At the G0W0 from r2SCAN, before the exciton level, AgSbSO2F6 [P21/c] shows a computed G₀W₀ quasiparticle gap (excitonic effects neglected) of 6.17 eV. At the r²SCAN level, Th3Si2 [P4/mbm] shows a total magnetic moment per atom of 0.00 Bohr magnetons per atom. According to r2SCAN+rVV10, a neutral Te vacancy defect in Ag3Hg2In3Te8 [P-4] has a M_tot(with vacancy) − M_tot(pristine) of 0.00 μ_B. At the HSE06 level, Rb4SrI6 [R-3c] shows a computed direct band gap of 4.83 eV. At the RPBE level, the TmWC2(102) surface [Pnma] (slab: large) shows an E_ads(H) from RPBE of -0.58 eV. At the r²SCAN level, the (100) surface of NiGeP [P21/c] (no spin) shows a surface energy per unit area of 0.93 J/m^2. At the r²SCAN level, Ca3Ni14Si [Cmmm] shows an incompressibility of 142 GPa. According to r2SCAN+rVV10, Y5Se2S5 [C2/m] has a crystal elongation from the Wulff construction of 1.03, a flatness of the equilibrium crystal shape of 1.142, a Wulff area fraction of the main facet family of 47 %, a weighted surface energy of the Wulff shape of 0.79 J/m^2, a formation energy at a particle size of 5 nm of -2.179 eV/atom and a Wulff shape sphericity Ψ of 0.88. At the r²SCAN level, NbMo [Pm-3m] shows a density ρ of 9.40 g/cm^3, an energy above the convex hull of competing phases of -2 meV per atom, a cohesive energy (E_coh) of 6.16 eV/atom and a DOS at the Fermi level of 0.55 per eV per atom. According to the study of adsorption in HSE06 (starting from r2SCAN's structures), the ZrNi4In(100) surface [F-43m] has an Ead of S using HSE06 of -2.34 eV. At the r²SCAN level, Sc2ZrN2 [Immm] shows a computed Eg of 0.00 eV. At the r2SCAN+rVV10 level, Cs2NiFe(CN)6 (dicesium nickel ferrocyanide) [Fm-3m] shows a volume per atom of 16.4 Å³ per atom. According to r²SCAN, Mg7Si8O22(O2) [C2/m] has a ΔHf of -2.94 eV/atom. At the r²SCAN level, ordered Mg0.5Cd0.5Po [R3m] shows a density ρ of 6.13 g/cm^3, an energy above the convex hull of competing phases of 4 meV per atom and a cohesive energy (E_coh) of 2.35 eV/atom. According to HSE06, Sr2PbO4 (strontium orthoplumbate) [Pbam] has a computed direct band gap of 2.89 eV and a computed SOC-corrected band gap of 2.67 eV. As measured, it has an optical gap of 1.75 eV (roughly, at room temperature, by diffuse reflectance, on a powder). According to r2SCAN+rVV10, K2AgNbS4 [Fddd] has a density ρ of 3.14 g/cm^3, an energy above the convex hull of competing phases of -5 meV per atom and a cohesive energy (E_coh) of 4.17 eV/atom. At the r²SCAN level, TcPd2 [Immm] shows an elastic shear modulus of 95 GPa and an E-modulus of 244 GPa. According to r²SCAN, a Mg interstitial in YHf3N4 [P63/mmc] has a binding energy of an extra magnesium atom to the host lattice of -8.26 eV, a single-Mg insertion potential of -4.13 V, a ΔV_rel(Mg_i) of 18.0 Å3 and a change in total magnetic moment of the cell on adding one Mg atom of 0.00 μ_B. According to r²SCAN, the W2Al(001) surface [P42/mnm] has an E_vac − EF of 4.19 eV. According to rVV10, the Th2GeI2(0001) surface [R-3m] has an E_vac − EF of 3.92 eV. According to G0W0 from r2SCAN, Mg2ZnO3 [P-3m1] has a computed difference between the direct and fundamental G0W0 band gaps without excitonic effects of 0.12 eV. At the GGA-PBEsol level, ZrSiS (zirconium silicon sulfide) [P4/nmm] shows an elastic shear modulus of 96 GPa and an E-modulus of 235 GPa. At the r²SCAN level, AgZn2O(BO3) [P21/c] shows an incompressibility of 89 GPa. According to a hydrogen-like model (on r2SCAN's band mass), Cd-site In in Cd2OS [I-42d] (remark: a hydrogen-like estimate) has a deepest defect transition level measured from the nearer of the VBM and CBM (HSE06) of 0.01 eV and an indium donor binding energy below the conduction band edge with the HSE06 hybrid functional of 0.01 eV.